Within PBEsol, smithsonite (ZnCO3) (space group R-3c) is found to have a volume of 9.3 Å³/atom. When ZnCO3 (R-3c) is measured, the volume is 9.39 Å³/atom (diffraction).
Within r2SCAN+SOC, cubic tin(II) telluride is found to have a volume of 32.3 Å³/atom. Measurements on SnTe (Fm-3m) find a volume of 31.45 Å³/atom (diffraction).
Within MACE-MPA-0 (machine-learned potential), Ca2ZrHfO6 (space group R3m) is found to have a volume of 14.4 Å³/atom.
Within SevenNet-0 (machine-learned potential), Sc2InGaO6 (space group P-3m1) (-2% biaxial strain in the (0001) plane) is found to have a volume of 12.3 Å³/atom.
Within EDIP (force field), open-framework silicon (Si24) (space group Cmcm) is found to have a volume of 22.3 Å³/atom. Measurements on Si (Fd-3m) find a volume of 20.02 Å³/atom (298 K, diffraction).
Fe2Co3Ni (space group P3m1) (+3% biaxial strain in the (11-20) plane) was studied in MACE-MPA-0 (machine-learned potential), where its volume equals 11.8 Å³/atom.
ZrTiO4 (space group I-4m2) was studied in SevenNet-l3i5 (machine-learned potential), where its volume equals 13.3 Å³/atom.
Within PBE+D3(BJ), NbW2MoS8 (space group Pmm2) (+1% biaxial strain in the (010) plane) is found to have a volume of 17.9 Å³/atom.
Within EAM (force field), PdPb2 (space group I4/mcm) (remark: doubtful: it relaxed to a cell whose proportions differ from the given one's by over 8%) is found to have a volume of 25.1 Å³/atom. As measured, it has a volume of 22.95 Å³/atom (diffraction).
matlockite-type BaFCl (space group P4/nmm) (at 1.5 GPa) was studied in PET-OMAD-S+D3(BJ) (machine-learned potential), where its volume equals 21.3 Å³/atom. In the lab, BaFCl (P4/nmm) at ambient pressure shows a volume of 23.25 Å³/atom (diffraction).
Within PET-OMat-S (machine-learned potential), Ni8Ge3Si5 (space group Pm) is found to have a volume of 12.7 Å³/atom.
Within AM05, δ-tungsten mononitride is found to have a volume of 10.1 Å³/atom. As measured, WN (P-6m2) has a volume of 10.23 Å³/atom (diffraction).